DFT results

We ran PBEsol on the cesium scandium manganese iodide CsScMnI6 [P312] and found that its a-axis lattice constant is 7.318 angstrom, its unit-cell parameter c is 8.739 angstrom, its D_calc is 4.074 g/cc, its mean NN distance is 2.959 angstrom, its minimum first-shell distance around Mn is 2.851 angstrom and its longest Mn bond length in the first coordination shell is 2.851 angstrom.
We ran PBEsol on copper(II) aluminate spinel and found that its a-axis lattice constant is 8.084 angstrom, its D_calc is 4.564 g/cc, its mean NN distance is 1.918 angstrom, its minimum first-shell distance around O is 1.913 angstrom and its longest O bond length in the first coordination shell is 1.949 angstrom. In the lab, it shows a = 8.086 Å (cubic spinel, 298 K) and a density of 4532 kg/m³ (293 K).
When the bismuth ruthenium titanium oxide Bi2RuTiO6 [C2/m] (at 12 GPa) is calculated with r2SCAN, the a-axis lattice constant is 5.748 angstrom, the b is 5.374 angstrom, the unit-cell parameter c is 7.657 angstrom, the D_calc is 9.341 g/cc, the mean NN distance is 2.012 angstrom and the minimum first-shell distance around O is 1.888 angstrom.
We ran HSE06+D3 on C5H6N2O5 [P-1] (at 2 GPa) and found that its a-axis lattice constant is 5.704 angstrom, its b is 6.440 angstrom, its unit-cell parameter c is 9.064 angstrom, its D_calc is 1.936 g/cc, its mean NN distance is 1.115 angstrom and its minimum first-shell distance around C is 1.077 angstrom. In experiments on C5H6N2O5 (P-1), a = 5.899, b = 6.929, c = 9.592 Å (single crystal, 298 K, single-crystal X-ray diffraction, on the paper's own axes).
We ran r2SCAN on the strontium copper oxide Sr2Cu3O5 [Immm] (-2.25% biaxial strain in the (001) plane) and found that its a-axis lattice constant is 3.351 angstrom, its b is 3.829 angstrom, its unit-cell parameter c is 18.89 angstrom, its D_calc is 6.110 g/cc, its mean NN distance is 2.050 angstrom and its minimum first-shell distance around O is 1.915 angstrom.
We ran r2SCAN on PdPt5 [C2/m] (at 2.5 GPa) and found that its a-axis lattice constant is 12.09 angstrom, its b is 2.771 angstrom, its unit-cell parameter c is 5.556 angstrom, its D_calc is 19.82 g/cc, its mean NN distance is 2.761 angstrom and its minimum first-shell distance around Pt is 2.756 angstrom.
We ran r2SCAN on β-hafnium metal and found that its a-axis lattice constant is 3.539 angstrom, its D_calc is 13.38 g/cc and its mean NN distance is 3.065 angstrom. Experiment gives it a = 3.61 Å (β, bcc) and a density of 12.61 g/cm³ (bcc, 2273 K).
We ran HSE06+D3 on C5H3BrN2O2 [P1] (at 4 GPa) and found that its a-axis lattice constant is 3.548 angstrom, its b is 5.696 angstrom, its unit-cell parameter c is 6.780 angstrom, its D_calc is 2.554 g/cc and its mean NN distance is 1.234 angstrom.
When Cr3Si-type PtMo3 is calculated with r2SCAN, the a-axis lattice constant is 4.990 angstrom, the D_calc is 12.91 g/cc and the mean NN distance is 2.569 angstrom. As measured, it has a = 4.989 Å (A15).
We ran r2SCAN on Li2MoF6 [P312] (-0.5% biaxial strain in the (0001) plane) and found that its a-axis lattice constant is 5.035 angstrom, its unit-cell parameter c is 4.457 angstrom, its D_calc is 3.798 g/cc, its mean NN distance is 1.980 angstrom, its minimum first-shell distance around F is 1.966 angstrom and its longest F bond length in the first coordination shell is 2.059 angstrom.
We ran r2SCAN on the Cr-Ru compound Cr8Ru [I4/mmm] (-3% biaxial strain in the (001) plane) and found that its a-axis lattice constant is 8.293 angstrom, its unit-cell parameter c is 2.904 angstrom, its D_calc is 8.597 g/cc, its mean NN distance is 2.386 angstrom, its minimum first-shell distance around Ru is 2.490 angstrom and its longest Ru bond length in the first coordination shell is 2.904 angstrom.
We ran r²SCAN+rVV10 on tritin tetraoxide [P2_1/c] (+1.5% uniaxial strain along [001]) and found that its a-axis lattice constant is 8.099 angstrom, its b is 4.798 angstrom, its unit-cell parameter c is 5.847 angstrom, its D_calc is 6.157 g/cc, its mean NN distance is 2.073 angstrom and its minimum first-shell distance around O is 2.071 angstrom.
We ran r2SCAN on La2Pd2Au3 [C2/m] and found that its a-axis lattice constant is 10.07 angstrom, its b is 4.399 angstrom, its unit-cell parameter c is 7.280 angstrom, its D_calc is 11.83 g/cc, its mean NN distance is 2.866 angstrom and its lattice parameter β (conventional cell) is 109.7 deg.
When Pb4Sr2O4BrCl3 [P1] (-1% biaxial strain in the (001) plane) is calculated with r²SCAN+rVV10, the a-axis lattice constant is 6.877 angstrom, the b is 6.944 angstrom, the unit-cell parameter c is 7.842 angstrom, the D_calc is 6.217 g/cc, the mean NN distance is 2.473 angstrom and the minimum first-shell distance around Cl is 2.859 angstrom.
When the magnesium tungsten nitride MgWN2 [P6_3/mmc] (+1% biaxial strain in the (0001) plane) is calculated with HSE06, the a-axis lattice constant is 2.929 angstrom, the unit-cell parameter c is 10.51 angstrom, the D_calc is 10.05 g/cc, the mean NN distance is 2.132 angstrom, the minimum first-shell distance around Mg is 2.159 angstrom and the longest Mg bond length in the first coordination shell is 2.159 angstrom. Measurements on unstrained MgWN2 (P63/mmc) find a = 2.911, c = 10.586 Å (laboratory powder XRD).
We ran r2SCAN on the La-Ag-Sn compound La5Ag4Sn [P4/mmm] and found that its a-axis lattice constant is 3.833 angstrom, its unit-cell parameter c is 19.31 angstrom, its D_calc is 7.286 g/cc, its mean NN distance is 3.310 angstrom, its minimum first-shell distance around Sn is 3.388 angstrom and its longest Sn bond length in the first coordination shell is 4.041 angstrom.
We ran r²SCAN+rVV10 on lead(II) carbonate [Pmmn] (at 4 GPa) and found that its a-axis lattice constant is 4.919 angstrom, its b is 5.194 angstrom, its unit-cell parameter c is 4.474 angstrom, its D_calc is 7.764 g/cc, its mean NN distance is 1.555 angstrom and its minimum first-shell distance around C is 1.286 angstrom. In experiments on PbCO3 (cerussite, aragonite type, Pnma) at ambient pressure, the density is 6.55 g/cm³ (specific gravity).
When ullmannite-type BiIrSe (-1.6% uniaxial strain along [111]) is calculated with HSE06, the a-axis lattice constant is 6.293 angstrom, the D_calc is 12.80 g/cc, the mean NN distance is 2.582 angstrom, the minimum first-shell distance around Se is 2.526 angstrom, the longest Se bond length in the first coordination shell is 2.724 angstrom and the avg. transverse strain εT is 0.459 %. As measured, unstrained BiIrSe (pyrite type, P213) has a = 6.29 Å (298 K, ordered) and a density of 12.82 g/cm³ (298 K, ordered, X-ray density).
We ran PBEsol on WMoIr2Co4 [Amm2] (+0.5% biaxial strain in the (001) plane) and found that its a-axis lattice constant is 4.162 angstrom, its b is 5.289 angstrom, its unit-cell parameter c is 9.028 angstrom, its D_calc is 15.04 g/cc, its mean NN distance is 2.544 angstrom and its minimum first-shell distance around Ir is 2.554 angstrom.
We ran PBEsol on the Nb-Mo-Ir-Co compound Nb2MoIr3Co6 [Pmmm] (+2.4% biaxial strain in the (001) plane) and found that its a-axis lattice constant is 3.776 angstrom, its b is 3.783 angstrom, its unit-cell parameter c is 10.82 angstrom, its D_calc is 13.02 g/cc, its mean NN distance is 2.578 angstrom and its minimum first-shell distance around Nb is 2.529 angstrom.
We ran r2SCAN on MnP-type ruthenium monophosphide (at 12 GPa) and found that its a-axis lattice constant is 5.442 angstrom, its b is 3.091 angstrom, its unit-cell parameter c is 6.082 angstrom, its D_calc is 8.572 g/cc, its mean NN distance is 2.320 angstrom and its minimum first-shell distance around P is 2.320 angstrom. In experiments on RuP (Pnma) at ambient pressure, the density is 8.194 g/cm³ (x-ray). In experiments on RuP (orthorhombic Pnma), a = 5.524, c = 6.128 Å (300 K, powder XRD, on the paper's own axes).
We ran r2SCAN on Hf3GeN [Cmcm] (-0.8% biaxial strain in the (100) plane) and found that its a-axis lattice constant is 3.448 angstrom, its b is 10.94 angstrom, its unit-cell parameter c is 8.422 angstrom, its D_calc is 13.01 g/cc, its mean NN distance is 2.332 angstrom and its minimum first-shell distance around N is 2.196 angstrom.
When MoNi5Al4 [P4/mmm] (+0.5% biaxial strain in the (001) plane) is calculated with r2SCAN, the a-axis lattice constant is 2.799 angstrom, the unit-cell parameter c is 15.28 angstrom, the D_calc is 6.903 g/cc, the mean NN distance is 2.479 angstrom, the minimum first-shell distance around Ni is 2.451 angstrom and the longest Ni bond length in the first coordination shell is 2.955 angstrom.
When the Co-Au-Cu-Bi compound CoAuCuBi3 [P-3m1] (at 3 GPa) is calculated with r2SCAN, the a-axis lattice constant is 4.291 angstrom, the unit-cell parameter c is 15.91 angstrom, the D_calc is 12.39 g/cc, the mean NN distance is 2.668 angstrom, the minimum first-shell distance around Cu is 2.518 angstrom and the longest Cu bond length in the first coordination shell is 2.816 angstrom.
When the Nb-W-Mo compound NbWMo [C2/m] (at 16 GPa) is calculated with r2SCAN, the a-axis lattice constant is 9.424 angstrom, the b is 4.441 angstrom, the unit-cell parameter c is 5.457 angstrom, the D_calc is 13.27 g/cc, the mean NN distance is 2.708 angstrom and the minimum nearest-neighbour distance for W is 2.701 angstrom.
When the ruthenium bismuth oxide RuBi6O12 [R-3] is calculated with r2SCAN, the a-axis lattice constant is 10.26 angstrom, the unit-cell parameter c is 9.344 angstrom, the D_calc is 9.039 g/cc and the mean NN distance is 2.095 angstrom.
We ran r2SCAN on SbNi2GaO6 [R3] and found that its a-axis lattice constant is 5.100 angstrom, its unit-cell parameter c is 13.65 angstrom, its D_calc is 6.558 g/cc and its mean NN distance is 1.966 angstrom.
We ran PBEsol on the zinc tungsten selenide ZnWSe4 [P2/c] and found that its a-axis lattice constant is 5.635 angstrom, its b is 7.538 angstrom, its unit-cell parameter c is 6.172 angstrom, its D_calc is 7.159 g/cc and its mean NN distance is 2.434 angstrom.
We ran HSE06+D3 on C5H4N2O2 [P2_1/m] (-3% uniaxial strain along [010]) and found that its a-axis lattice constant is 5.985 angstrom, its b is 6.024 angstrom, its unit-cell parameter c is 7.432 angstrom, its D_calc is 1.659 g/cc, its mean NN distance is 1.153 angstrom and its minimum first-shell distance around N is 1.322 angstrom. In the lab, C5H4N2O2 (P21/m) shows a = 6.008, b = 6.352, c = 7.483 Å (single crystal, 293 K, single-crystal X-ray diffraction, on the paper's own axes).
When AuNaCaGeS4 [C2] (-4.5% biaxial strain in the (010) plane) is calculated with HSE06, the a-axis lattice constant is 8.949 angstrom, the b is 7.359 angstrom, the unit-cell parameter c is 6.665 angstrom, the D_calc is 4.232 g/cc, the mean NN distance is 2.359 angstrom and the minimum first-shell distance around Ca is 2.921 angstrom.
We ran r2SCAN on the Ru-Ag-Cu compound RuAgCu2 [P2/m] (+2.4% biaxial strain in the (001) plane) and found that its a-axis lattice constant is 4.815 angstrom, its b is 2.607 angstrom, its unit-cell parameter c is 4.875 angstrom, its D_calc is 9.939 g/cc, its mean NN distance is 2.607 angstrom and its minimum first-shell distance around Cu is 2.607 angstrom.
When the Rh-Pt-In-Sn compound Rh2Pt4In7Sn [Pm] (-1.6% uniaxial strain along [100]) is calculated with r2SCAN, the a-axis lattice constant is 7.104 angstrom, the b is 4.229 angstrom, the unit-cell parameter c is 9.981 angstrom, the D_calc is 10.89 g/cc, the mean NN distance is 2.692 angstrom and the minimum first-shell distance around Rh is 2.721 angstrom.